CdZnS₂ [R3m, no. 160], on the lattice of CdZnSe2 by Stillinger-Weber (force field) (remark: without LO-TO splitting) → highest optical phonon frequency at Γ 393 cm⁻¹
Sc₂YN₃ [Immm, no. 71], on the lattice of Sc2InN3 by PBE (remark: without LO-TO splitting) → highest optical phonon frequency at Γ 562 cm⁻¹
ZrSiO4 [P63mc] by rigid-ion Morse (force field) (remark: without LO-TO splitting) → highest optical phonon frequency at Γ 1074 cm⁻¹ [lab value: ZrSiO4 (zircon, tetragonal, I41/amd): highest zone-centre phonon = 1008 cm⁻¹ (Raman spectroscopy)]
rock salt GaN by MACE-MPA-0 (machine-learned potential) (remark: without LO-TO splitting) → highest optical phonon frequency at Γ 137 cm⁻¹ [lab value: GaN (F-43m): highest zone-centre phonon = 552 cm⁻¹]
anti-litharge CuI, +2% uniaxial strain along [110] by PBE+D3(BJ) (remark: without LO-TO splitting) → highest optical phonon frequency at Γ 159 cm⁻¹ [lab value: unstrained CuI (F-43m): highest zone-centre phonon = 133 cm⁻¹ (single crystal, 80 K, Raman)]
Sr₂LaNbO₆ [P4/mmm, no. 123] by PBE (remark: without LO-TO splitting) → highest optical phonon frequency at Γ 771 cm⁻¹
AuNiSn₂ [P3̄1m, no. 162] by MACE-MPA-0 (machine-learned potential) (remark: without LO-TO splitting) → highest optical phonon frequency at Γ 211 cm⁻¹
NbWCN [Pmm2, no. 25], -1.5% biaxial strain in the (010) plane by PET-OMat-S (machine-learned potential) (remark: without LO-TO splitting) → highest optical phonon frequency at Γ 688 cm⁻¹
ZrYAg₆ [R3̄m, no. 166] by SevenNet-l3i5 (machine-learned potential) (remark: without LO-TO splitting) → highest optical phonon frequency at Γ 155 cm⁻¹
InTi₂S₄I [P4/mmm, no. 123] by SevenNet-l3i5 (machine-learned potential) (remark: without LO-TO splitting) → highest optical phonon frequency at Γ 304 cm⁻¹
wurtzite AlAs [P6₃mc, no. 186] by RPBE (remark: without LO-TO splitting) → highest optical phonon frequency at Γ 343 cm⁻¹ [lab value: AlAs (zinc blende, F-43m): highest zone-centre phonon = 363 cm⁻¹ (Raman)]
B3 BeSe, -1% uniaxial strain along [110] by PBEsol (remark: without LO-TO splitting) → highest optical phonon frequency at Γ 516 cm⁻¹ [lab value: BeSe (F-43m): highest zone-centre phonon = 501 cm⁻¹ (film, Raman scattering)]
Fe₂CoPd [P4/mmm, no. 123] by PET-OMat-S (machine-learned potential) (remark: without LO-TO splitting) → highest optical phonon frequency at Γ 262 cm⁻¹
B₂NP [R3m, no. 160], +2% biaxial strain in the (0001) plane, other dimensions held by PET-MAD-S 1.6 (machine-learned potential) (remark: without LO-TO splitting) → highest optical phonon frequency at Γ 994 cm⁻¹
CdMg4SSe4 [Imm2] by PBEsol (remark: without LO-TO splitting) → highest optical phonon frequency at Γ 341 cm⁻¹
MnGeO₃ [R3c, no. 161] by rigid-ion Morse (force field) (remark: doubtful; without LO-TO splitting) → highest optical phonon frequency at Γ 939 cm⁻¹
HfZrSi2O8 [Pmmm], on the lattice of HfZrGe2O8 by PET-OMat-S (machine-learned potential) (remark: without LO-TO splitting) → highest optical phonon frequency at Γ 844 cm⁻¹ [lab value: unstrained HfZrSi2O8 (alloy, I41/amd): highest zone-centre phonon = 1014 cm⁻¹ (Raman spectroscopy)]
GeSi2 [I-4m2], +1% biaxial strain in the (001) plane by GFN1-xTB (tight binding) (remark: without LO-TO splitting) → highest optical phonon frequency at Γ 425 cm⁻¹
NiBr₂ [R3̄m, no. 166], +2.4% biaxial strain in the (0001) plane by vdW-DF-C09 (remark: doubtful: differences from other cells or methods may come from unequal k-meshes, smearings or other settings; without LO-TO splitting) → highest optical phonon frequency at Γ 196 cm⁻¹
Al₃P₂As [P3m1, no. 156], -0.5% uniaxial strain along [0001] by PBE (remark: without LO-TO splitting) → highest optical phonon frequency at Γ 457 cm⁻¹
HgPb3STe3 [Pmm2] by LDA (remark: without LO-TO splitting) → highest optical phonon frequency at Γ 222 cm⁻¹
PtNi₇Ge₂Si₆ [Pm, no. 6] by MACE-MPA-0 (machine-learned potential) (remark: without LO-TO splitting) → highest optical phonon frequency at Γ 391 cm⁻¹
Li₆CdCl₈ [Fm3̄m, no. 225] by LDA (remark: without LO-TO splitting) → highest optical phonon frequency at Γ 401 cm⁻¹
NiMo [P6̄m2, no. 187] by SevenNet-0 (machine-learned potential) (remark: without LO-TO splitting) → highest optical phonon frequency at Γ 226 cm⁻¹